Pb2Zn2SSe3 in P3m1 / r2SCAN meta-GGA / average volume per atom 28.8 Å³/atom
C7H7FO4 in P-1, no. 2 / r2SCAN+D3(BJ) (remark: doubtful) / hole eff. mass (directional harmonic avg.) 3.023 m₀
HgN3NaO6 in R3, no. 146 / SCAN0 / calculated band-gap energy 3.35 eV
S2Se2Te2Zr3 in P-3m1, no. 164, +2% equibiaxial strain in (0001), other strain components zero / r2SCAN+D3(BJ) / mean distance to the closest neighbouring atom 2.696 angstrom / shortest S–neighbor distance in the first coordination shell 2.570 angstrom / longest S bond length in the first coordination shell 2.570 angstrom
F6K2LiRh in Fm-3m, no. 225 / HSE06 hybrid DFT / calculated min. direct gap 4.496 eV / median ħω of optical transitions 15.54 eV
NaLiSc2S4 in P3m1, -4.5% biaxial strain in the (0001) plane, other dimensions held / HSE06 hybrid DFT / calculated min. direct gap 3.257 eV / hole eff. mass (directional harmonic avg.) 0.468 m₀ / energy difference ΔE with respect to the unstrained lattice 44.07 meV/atom / avg. in-plane stress (+ = tension) -8.835 GPa
MoPt7 in P-6m2, no. 187 / HSE06 hybrid DFT / average volume per atom 15.1 Å³/atom
Ag2MoO4 (silver molybdate) in Fd-3m, no. 227 / DFT (PBEsol) / average volume per atom 13.9 Å³/atom; vs experimental value: volume = 14.45 Å³/atom (298 K, diffraction)
MgSc2SiSe6 in R-3 / evGW0@r2SCAN / calculated min. direct gap 1.777 eV
CoCu3Ni in Cm, no. 8, +5.4% [001]/[010] shear strain / EAM (force field) / energy difference ΔE with respect to the unstrained lattice 9.339 meV/atom / tangential stress 4.764 GPa
FeHfHg4 in F-43m, no. 216 / DFT (PBEsol) / average volume per atom 20.1 Å³/atom
VTe2 in P63mc, at 1 GPa / PBEsol+DMFT / long-time d-shell moment in the paramagnet (maximum over sites) 0.876 Bohr magnetons / max. d-shell μ_inst 2.101 Bohr magnetons / effective mass enhancement 1.813